DFT results

wurtzite ZnO with Si on 4.17% of the cation sites and compensating vacancies on 4.17% of the cation sites, stress-free, one quasi-random Zn44Si2O48 cell | DFT-HSE06 (remark: not checked against measurements) | lattice parameter a: 3.241 angstrom | unit-cell parameter c: 5.208 angstrom
Sc- and F-doped o-HfO2 (Pca2₁), Sc on 12.5% of cation sites and F on 6.25% of anion sites, zero stress, one Hf28Sc4O60F4 special quasirandom structure (SQS) | DFT (LDA) (remark: not checked against measurements) | lattice parameter a: 5.175 angstrom | unit-cell edge b: 4.975 angstrom | unit-cell parameter c: 5.008 angstrom
orthorhombic V2B3 (Cmcm), lattice parameters ordered b > a > c | DFT-r2SCAN | lattice parameter a: 3.022 angstrom | unit-cell edge length b: 18.333 angstrom | c-axis length: 2.969 angstrom; vs lab value: a = 3.06, b = 18.429, c = 2.984 Å (diffraction, on the paper's own axes)
SrTiO3 (perovskite, 4 f.u. cell, 3 Ba in place of Sr), lowest arrangement found, (110) film clamped to the lattice of SrRuO3, space group Pmm2, pseudocubic axes a ≤ b | r2SCAN+rVV10 (remark: not checked against measurements; for one orientation of the dopants) | lattice parameter a: 3.967 angstrom | cell parameter along the b axis: 3.967 angstrom | c-axis length: 3.910 angstrom | Vf.u.: 61.51 Å3 | average bond angle at anions shared by neighboring octahedra: 173.8 ° | largest departure of a unit-cell angle from 90°: 1.7 °
zincblende Al0.75Sc0.25N with 8.33% In cation substitution, zero stress, one Al32Sc12In4N48 special quasirandom structure (SQS) | DFT-r2SCAN (remark: not checked against measurements) | lattice parameter a: 4.545 angstrom
rs-AlN with 4.17 cation% Zn and 4.17 cation% Ti, zero stress, one Al44Zn2Ti2N48 special quasirandom structure (SQS) | r2SCAN+rVV10 (remark: not checked against measurements) | lattice parameter a: 4.058 angstrom
zinc blende Al0.67Sc0.33N with Si on 12.5% of the cation sites and compensating vacancies on 4.17% of the cation sites, stress-free, one quasi-random Al24Sc16Si6N48 cell | DFT-r2SCAN (remark: not checked against measurements) | lattice parameter a: 4.519 angstrom
polar orthorhombic (Pca21) HfO2, (101) film, +3% epitaxial strain | DFT-PBEsol (remark: not checked against measurements) | lattice parameter a: 5.250 angstrom | unit-cell edge b: 5.168 angstrom | unit-cell parameter c: 5.053 angstrom
Ga- and F-doped o-ZrO2 (Pca2₁), Ga on 6.25% of cation sites and F on 3.12% of anion sites, zero stress, one Zr30Ga2O62F2 special quasirandom structure (SQS) | DFT-PBEsol (remark: not checked against measurements) | lattice parameter a: 5.267 angstrom | unit-cell edge b: 5.043 angstrom | unit-cell parameter c: 5.063 angstrom
layered hexagonal (held flat) GaN with La on 16.7% of the cation sites, clamped to the wurtzite phase's (0001) plane at +1% biaxial strain, one quasi-random Ga40La8N48 cell | DFT (LDA) (remark: not checked against measurements) | lattice parameter a: 3.318 angstrom | unit-cell parameter c: 5.251 angstrom
polar orthorhombic (Pca21) HfO2 with Ce on 12.5% of the cation sites, (001) film, 0% epitaxial strain, one Hf28Ce4O64 SQS supercell | DFT-r2SCAN (remark: not checked against measurements) | lattice parameter a: 5.289 angstrom | unit-cell edge b: 5.085 angstrom | unit-cell parameter c: 5.121 angstrom
SrTiO3 (perovskite, 4 f.u. cell, 1 Hf in place of Ti), film orientation: (001), biaxial strain: -3%, SG: P4, axes: pseudocubic, a ≤ b | r2SCAN+rVV10 (remark: not checked against measurements; for one orientation of the dopants) | lattice parameter a: 3.827 angstrom | cell parameter along the b axis: 3.827 angstrom | c-axis length: 4.072 angstrom | Vf.u.: 59.64 Å3 | average bond angle at anions shared by neighboring octahedra: 166.8 °
zincblende ZnO with 58.3% Mg cation substitution, zero stress, one Mg28Zn20O48 special quasirandom structure (SQS) | DFT (LDA) (remark: not checked against measurements) | lattice parameter a: 4.504 angstrom
wurtzite-structure GaN containing 12.5 at.% magnesium and 12.5 at.% titanium relative to total cations, zero stress, one Ga36Mg6Ti6N48 special quasirandom structure (SQS) | DFT-PBEsol (remark: not checked against measurements) | lattice parameter a: 3.223 angstrom | unit-cell parameter c: 5.179 angstrom
NaCl-type Al0.75Sc0.25N with calcium substituting for 18.8% of the cations and charge-balancing vacancies at 6.25% of the nitrogen positions, zero stress, one Al27Sc12Ca9N45 special quasirandom structure (SQS) | r2SCAN+rVV10 (remark: not checked against measurements) | lattice parameter a: 4.422 angstrom
Heusler LuPd2In (Fm-3m) | DFT-r2SCAN | lattice parameter a: 6.663 angstrom; vs lab value: a = 6.635 Å (powder X-ray diffraction)
indium-doped wurtzite GaN (33.3% of cation sites), (0001) film, 0% epitaxial strain, one Ga32In16N48 SQS supercell | DFT (LDA) (remark: not checked against measurements) | lattice parameter a: 3.268 angstrom | unit-cell parameter c: 5.313 angstrom
Ca-Ti co-doped h-BN-like AlN (12.5% Ca, 12.5% Ti of cation sites), constrained to be planar, zero stress, one Al36Ca6Ti6N48 special quasirandom structure (SQS) | r2SCAN+rVV10 (remark: not checked against measurements) | lattice parameter a: 3.395 angstrom | unit-cell parameter c: 4.275 angstrom
yttrium-doped wurtzite AlN (33.3% of cation sites), (0001) film, +1% epitaxial strain, one Al32Y16N48 SQS supercell | DFT (LDA) (remark: not checked against measurements) | lattice parameter a: 3.358 angstrom | unit-cell parameter c: 5.048 angstrom
polar orthorhombic (Pca21) ZrO2 with Ga on 3.12% of the cation sites and Nb on 3.12% of the cation sites, zero stress, one Zr30GaNbO64 special quasirandom structure (SQS) | DFT-r2SCAN (remark: not checked against measurements) | lattice parameter a: 5.289 angstrom | unit-cell edge b: 5.060 angstrom | unit-cell parameter c: 5.087 angstrom
wurtzite-structure GaN containing 8.33 at.% zinc and 8.33 at.% silicon relative to total cations, (0001) film, -2% epitaxial strain, one Ga40Zn4Si4N48 SQS supercell | DFT (LDA) (remark: not checked against measurements) | lattice parameter a: 3.075 angstrom | unit-cell parameter c: 5.176 angstrom
aluminum- and titanium-doped Pca2_1 ZrO2 with the two dopants on 12.5% and 6.25% of the cation sites respectively and 3.12% of the O sites vacant for charge compensation, zero stress, one Zr26Al4Ti2O62 special quasirandom structure (SQS) | r2SCAN+rVV10 (remark: not checked against measurements) | lattice parameter a: 5.255 angstrom | unit-cell edge b: 4.993 angstrom | unit-cell parameter c: 5.072 angstrom
h-BN-like GaN with 33.3% Nd substitution on the cation sublattice, layers constrained to be planar, zero stress, one Ga32Nd16N48 special quasirandom structure (SQS) | DFT-PBEsol (remark: not checked against measurements) | lattice parameter a: 3.577 angstrom | unit-cell parameter c: 5.066 angstrom
rutile-structured TiO2 with 2 aluminum substituted for titanium and 1 missing oxygen atom per 8 formula units, lowest-energy configuration found, (110) film under +1% biaxial strain, space group Cm, ideal rutile axes with a ≤ b | DFT (LDA) (remark: not checked against measurements) | lattice parameter a: 4.513 angstrom | cell parameter along the b axis: 4.513 angstrom | c-axis length: 2.957 angstrom | Vf.u.: 30.10 Å3 | largest departure of a unit-cell angle from 90°: 0.8 °
orthorhombic Sr3Al2Sn2 (Immm), c > b > a | DFT-r2SCAN | lattice parameter a: 4.494 angstrom | unit-cell edge length b: 4.990 angstrom | c-axis length: 19.931 angstrom; vs lab value: a = 4.465, b = 4.944, c = 19.795 Å (diffraction, on the paper's own axes)
hexagonal CaZnGe (P6_3/mmc) | DFT-r2SCAN | lattice parameter a: 4.256 angstrom | c-axis length: 8.271 angstrom
layered hexagonal (held flat) GaN with Yb on 25% of the cation sites, stress-free, one quasi-random Ga36Yb12N48 cell | DFT-r2SCAN (remark: not checked against measurements) | lattice parameter a: 3.465 angstrom | unit-cell parameter c: 4.737 angstrom
vacancy-compensated Co-doped Pca2₁ HfO2, Co on 3.12% of cation sites and vacancies on 1.56% of O sites, zero stress, one Hf31CoO63 special quasirandom structure (SQS) | DFT (LDA) (remark: not checked against measurements) | lattice parameter a: 5.174 angstrom | unit-cell edge b: 4.973 angstrom | unit-cell parameter c: 5.006 angstrom
rutile TiO2 with 3 Si for Ti in 8 formula units, one quasi-random cell, stress-free, space group P-1, the ideal rutile cell's axes a ≤ b | r2SCAN+rVV10 (remark: not checked against measurements; functionals give different space groups) | lattice parameter a: 4.501 angstrom | cell parameter along the b axis: 4.506 angstrom | c-axis length: 2.832 angstrom | Vf.u.: 28.71 Å3 | largest departure of a unit-cell angle from 90°: 1.9 °
vacancy-compensated Al-doped Pca2₁ Hf0.5Zr0.5O2, Al on 6.25% of cation sites and vacancies on 1.56% of O sites, zero stress, one Hf15Zr15Al2O63 special quasirandom structure (SQS) | DFT (LDA) (remark: not checked against measurements) | lattice parameter a: 5.179 angstrom | unit-cell edge b: 4.977 angstrom | unit-cell parameter c: 5.004 angstrom
scandium- and vanadium-doped TiO2 anatase (1 Sc and 1 V in place of titanium in 8 formula units), stress-free P-42m cell, most stable atomic arrangement found, axes from the ideal anatase unit cell (a ≤ b) | r2SCAN+rVV10 (remark: not checked against measurements) | lattice parameter a: 3.771 angstrom | cell parameter along the b axis: 3.771 angstrom | c-axis length: 9.653 angstrom | Vf.u.: 34.32 Å3
h-BN-like Ga0.75Sc0.25N with 8.33% B substitution on the cation sublattice, layers constrained to be planar, zero stress, one Ga32Sc12B4N48 special quasirandom structure (SQS) | r2SCAN+rVV10 (remark: not checked against measurements) | lattice parameter a: 3.332 angstrom | unit-cell parameter c: 4.736 angstrom